Computed values

B-Nb2O5 (C2/c), substitutional Hf impurity at the Nb site by DD-RSH-CAM (remark: a charge may not be stable; this method missed its lab check on levels) → classical activation energy for non-radiative electron capture by a centre of charge 0 0.31 eV
clean AlN(000-1) with a 2×2 Al-adatom reconstruction, reaction NH2N(CH3)2(g) → NH2* + N(CH3)2* (dissociative adsorption; NH2 goes to the N rest atom and N(CH3)2 to the Al adatom) at an adatom and the nearest rest atom (bare Al and bare N), 1.00 nm² surface cell by rev-vdW-DF2//r2SCAN+rVV10 (remark: not checked against measurements; a state may be no true minimum) → reaction energy from separated reactants to product -2.41 eV
Ru (Fm-3m), in tension along [211], other stresses relaxed by r2SCAN meta-GGA (remark: past the first instability in r2SCAN) → separation of the neighboring ruthenium atoms pulled apart most under tensile loading to 7.5% strain 2.816 Å, separation of the neighboring ruthenium atoms pulled apart most under tensile loading to 10% strain 2.865 Å, separation of the neighboring ruthenium atoms pulled apart most under tensile loading to 12.5% strain 2.914 Å, separation of the neighboring ruthenium atoms pulled apart most under tensile loading to 15% strain 2.964 Å, separation of the neighboring ruthenium atoms pulled apart most under tensile loading to 17.5% strain 3.014 Å, separation of the neighboring ruthenium atoms pulled apart most under tensile loading to 19% strain 3.043 Å
tetragonal TiO2(001) surface (P42/mnm), rutile-type structure, 17.7 Å slab, with a stepped cut in a cell of 4.60 × 9.19 Å by r2SCAN meta-GGA (remark: may depend on the slab's thickness; may be a surface state) → binding energy of the highest occupied state relative to the vacuum level 6.34 eV
amorphous Ga-Zn-O with Ga:Zn = 1:1, O atom (bonded to 3 Ga; 3.24 Å from the defect) at an O vacancy with one H 2.8 Å away (charge -1; as H on metal; the missing O was bonded to 2 Ga and 1 Zn; the metals nearest to the vacant site are Ga at 1.5 Å, Zn at 1.9 Å, Ga at 2.1 Å, Zn at 3.3 Å and Ga at 3.4 Å) by r2SCAN meta-GGA (remark: such values missed their lab check; a learned potential made the glass; metals trap two of the electrons) → C_Q (e²qQ/h) of ¹⁷O 5.73 MHz, electric field gradient asymmetry parameter 0.45
bare W(110), band of the symmetric W-O stretch of O bonded to three W (one mode per cell) at the reacting site after the step MoO2Cl2 → MoOCl2* + O*, 1.1 nm² cell by r2SCAN+rVV10 (remark: such values missed their lab check in r2SCAN+rVV10; the product may have lower forms) → ν̃_harm 556 cm⁻¹
orthorhombic RhSi (Pnma), free-standing [100] NW (diameter 0.61 nm), longitudinal transport at 300 K, one 12-atom Rh6Si6 unit per period by RPBE on rescaled r2SCAN geometries (remark: not checked against measurements; functionals differ widely on its moments) → Sharvin conductance 2.44 G₀, conductance per unit cross-section in the ballistic limit 0.627 ×10¹⁵ S/m², conductance per unit cross section relative to bulk in the ballistic limit 5.42, relative conductivity σ/σ_bulk (constant-τ approximation, same τ for both) 12.0
monoclinic HfO2 (P21/c), Nb on Hf's site next to Zr on Hf's site, charge 0, spin 1/2, about C1 symmetry, nucleus: Zr with 7 O at 2.04 to 2.27 Å, part of the defect, 3.92 Å from the atom with the most spin by HSE06 hybrid DFT (remark: hardly checked against measurements for such a metal; the isotropic part is numerically unsure by about 3 MHz; the isotropic part lacks core polarization) → ⁹¹Zr principal hyperfine coupling constant of smallest magnitude -0.18 MHz, intermediate-magnitude principal value of the ⁹¹Zr hyperfine tensor -0.89 MHz, largest-magnitude principal value of the ⁹¹Zr hyperfine tensor -2.14 MHz
GB diffusion of Re in the Σ5 (310)[001] symmetric tilt GB of fcc Rh by r2SCAN meta-GGA (remark: this method missed its lab check) → sum of migration energy along [001] and any defect formation energy 1.58 eV, sum of migration energy along [1-30] and any defect formation energy 2.00 eV
oxygen vacancy (V_O) in the vicinity of the β-Ga2O3(-201)/amorphous Al2O3 interface, site with 4 Ga nearest neighbours, 6.0 Å into β-Ga2O3 from interface 1 by HSE06 hybrid DFT (remark: one site in one model; a metastable level; this method missed its lab check) → vertical level above valence band of β-Ga2O3 (charge +1 to 0) 4.00 eV, relaxation energy after the vertical transition from charge +1 to 0 1.16 eV, vertical level above valence band of β-Ga2O3 (charge 0 to +1) 1.54 eV, relaxation energy after the vertical transition from charge 0 to +1 1.31 eV, mass-weighted displacement ΔQ between charge states +1 and 0 3.9 amu^½ Å
hexagonal Co(4-1-30) surface (P63/mmc), miscut from (10-10), no reconstruction, short first interlayer spacing on the terrace, second-lowest-energy step-edge termination (PBEsol), minimum coordination number 5 at Co by RPBE on rescaled PBEsol geometries (remark: not checked against measurements) → electron work function 4.18 eV; vs measured: Co (hcp, P63/mmc): work function 4.92 eV (He I UPS)
dissociation step *OC(O)CC(O)O → *CC(O)O + *CO2 on the (111) facet of Pt by rev-vdW-DF2 → length of the breaking C-C bond at the TS 2.02 Å, abs(ν_imag) at the TS, rigid slab 578 cm⁻¹, net atomic Bader charges summed over the adsorbate in the transition state -0.79 e, ZPVE correction to the forward barrier height -0.07 eV